Calculated properties

Compound	Space group	Method	Remark	Result	lab value
antimony triiodide	C2/m	r2SCAN meta-GGA	-	electronic permittivity 5.75; lowest optical vibration at Γ 14 cm⁻¹; highest vibration at Γ, with the longitudinal shift 197 cm⁻¹; mean frequency of the polar vibrations 23 cm⁻¹	SbI3 (R-3): electronic permittivity 5.3 (in the basal plane)
AlMgTe2I	P3m1	a calculation of masses (PBEsol's bands fitted to HSE06's, with spin-orbit coupling)	-	assured density-of-states mass of the electrons in HSE06 0.35 mₑ	-
InCa3	Fm-3m	r2SCAN meta-GGA	-	width of the hyperbolic range of photon energy 0.00 eV; chroma C* 7; lightness L* 82; redness a* 0.00; yellowness b* 7; least plasma energy over polarisations 3.32 eV	-
bismuth selenoiodide	Pmmn	r2SCAN+rVV10	-	density 6.39 g/cm³; energy above competing phases 45 meV/atom; cohesive energy 2.68 eV/atom	BiSeI (Pnma): density 7.16 g/cm³ (298 K, X-ray)
zinc antimonate	P4_2/mnm	r2SCAN meta-GGA	-	hole mass in the heaviest direction 10.58 mₑ; holes' distance to the next band at their edge 0.12 eV; electrons' least distance to the next band, among the states near their edge 2.35 eV; holes' least distance to the next band, among the states near their edge 0.00 eV; distance from the electrons' edge to the other spin's 0.00 eV; distance from the holes' edge to the other spin's 0.00 eV	-
PbGe2S3	Cmc21	HSE06 hybrid DFT	-	theoretical least direct gap 1.40 eV	-
Be2Li3I7	C2/m	HSE06 hybrid DFT	-	theoretical band gap 4.49 eV	-
LuBaNaF6	I-4	r2SCAN meta-GGA	-	density 4.67 g/cm³; energy above competing phases 119 meV/atom; cohesive energy 5.32 eV/atom	-
La3O4Br	P4/mmm	r2SCAN meta-GGA	without LO-TO splitting	highest zone-center phonon 521 cm-1	-
LaH2	P-62m	r2SCAN meta-GGA	-	magnetic moment 0.16 μB/atom	-
In(TeO3)F	P21/c	r2SCAN+rVV10	-	magnetic moment 0.00 μB/atom	-
AlHg2PSe2	Cmc2_1	HSE06 hybrid DFT	-	theoretical least direct gap 1.42 eV; density 6.60 g/cm³	-